Calculated properties

KNa7Ba4Mg4(PO4)8 (P1); r²SCAN; energy relative to competing phases 2 meV atom⁻¹
CeTe2I2 (C2/m); r2SCAN+rVV10; bulk modulus B0 9 GPa
monoclinic F4InO2Sb (P21/c, monoclinic); HSE; calculated Eg (direct) 2.59 eV; calculated band-gap energy (incl. SOC) 2.56 eV
orthorhombic PdTe2 (Pnnm, orthorhombic); r²SCAN; bulk modulus B0 75 GPa [measured: PdTe2 (trigonal layered CdI2-type, P-3m1): bulk modulus 59 GPa (powder, 300 K, high-pressure XRD)]
orthorhombic InScSe3 (Cmc21, orthorhombic); HSE; calculated Eg (direct) 1.70 eV; calculated band-gap energy (incl. SOC) 1.18 eV
tetragonal CuMg15Ni16O32 (I4/mmm, tetragonal); HSE; average volume per atom 9.2 Å³/atom
triclinic AlF31Mg3OZn12 (P1, triclinic); HSE; calculated band gap 4.82 eV
rhombohedral AuGeP (R3m, rhombohedral); r²SCAN; mass per unit volume 7.63 g/cm^3; energy relative to competing phases 52 meV atom⁻¹; E_coh 3.69 eV atom⁻¹
trigonal C2Hg3MoNb3Pd (P-3m1, trigonal); r²SCAN; net magnetic moment μ 0.00 μB per atom
rhombohedral Bi2C2K4O13Si2(0001) (R-3m, rhombohedral), against: Si; HSE06, as a correction to r2SCAN+rVV10 (remark: the crystal distorts in a learned potential); HSE06 ionization potential 5.67 eV; EA (HSE06) 0.55 eV
tetragonal Cs2FH5RbY (I4mm, tetragonal); an estimate of Ce³⁺'s light (r2SCAN+U ΔSCF and a learned potential's force constants, scaled to measurement); est. Ce(III) 5d-to-4f transition energy in emission 1.80 eV
trigonal MgRu3 (P-3m1, trigonal); r²SCAN; average volume per atom 14.6 Å³/atom
NiWO4 (P2/c); r2SCAN+rVV10; mass per unit volume 8.09 g/cm^3; energy relative to competing phases -74 meV atom⁻¹
tetragonal As2SnSr (I4/mcm, tetragonal); r2SCAN+rVV10; net magnetic moment μ 0.00 μB per atom
tetragonal ordered Ba0.5Sr0.5TiO3 (P4/mmm, tetragonal); r²SCAN; net magnetic moment μ 0.00 μB per atom
monoclinic AlCsGeO4 (P21, monoclinic); r2SCAN0; calculated Eg (direct) 6.78 eV; calculated band-gap energy (incl. SOC) 6.78 eV; mass per unit volume 4.12 g/cm^3; energy relative to competing phases 14 meV atom⁻¹
Y2NiRu (Fm-3m); r²SCAN; mass per unit volume 7.20 g/cm^3; energy relative to competing phases 13 meV atom⁻¹; E_coh 5.14 eV atom⁻¹; Fermi-level density of states 0.35 per eV per atom
triclinic Bi16Ge2O49Si10 (P1, triclinic); HSE; calculated band-gap energy (incl. SOC) 2.53 eV; mass per unit volume 6.76 g/cm^3; energy relative to competing phases 39 meV atom⁻¹
hexagonal AuNi11Sn4Te8 (P63/mmc, hexagonal); DFT-LDA; mass per unit volume 8.77 g/cm^3; energy relative to competing phases 45 meV atom⁻¹; Fermi-level density of states 0.53 per eV per atom
monoclinic As2OsPt2Sb2Te2 (P21, monoclinic), neutral vacant Sb site, Sb-rich; r2SCAN+rVV10; ΔEf 3.61 eV
hexagonal H2InLaRu(10-12) (P63/mmc, hexagonal); r²SCAN; γ_surf 0.96 J m⁻²
RbTi4N5 (R-3m); r²SCAN; ΔEf -1.57 eV atom⁻¹
trigonal PdTe2Y(0001) (P-3m1, trigonal); r2SCAN+rVV10; γ_surf 0.13 J m⁻²
monoclinic B13Li3N14 (Pm, monoclinic); r2SCAN+rVV10; ΔEf -1.27 eV atom⁻¹
HgAu2SiTe4 (I-42m); r2SCAN+rVV10; average volume per atom 30.4 Å³/atom
triclinic Ge8O47SeTi16 (P1, triclinic); HSE; calculated band gap 3.84 eV
rhombohedral CsSbSc2Te3Zr (R3m, rhombohedral); r²SCAN; average volume per atom 30.9 Å³/atom
BaZrN2 (P4/nmm); r²SCAN; bulk modulus B0 108 GPa
tetragonal ordered BaMg0.5Hg0.5PF(100) (P-4m2, tetragonal); r2SCAN+rVV10; γ_surf 0.90 J m⁻²
hexagonal CuN24Si6Ta15 (P-62m, hexagonal); r²SCAN (remark: metallic, and in good metals electrons carry most of the heat); average sound velocity vm 3.11 km s⁻¹; max. P-wave velocity VP over all directions 7.33 km s⁻¹; min. single-crystal sound speed (all directions) 1.70 km s⁻¹; acoustic impedance Z (polycrystal) 63.3 MRayl; κ_min (Cahill, 300 K) 1.15 W m⁻¹ K⁻¹
RhPt2 (I4/mmm), (001) surface; r2SCAN+rVV10; γ_surf 2.35 J m⁻²
CsBaTa3Ru8In2Sn5 (Pmm2); r²SCAN; mass per unit volume 8.69 g/cm^3; energy relative to competing phases 75 meV atom⁻¹; E_coh 5.23 eV atom⁻¹; Fermi-level density of states 0.22 per eV per atom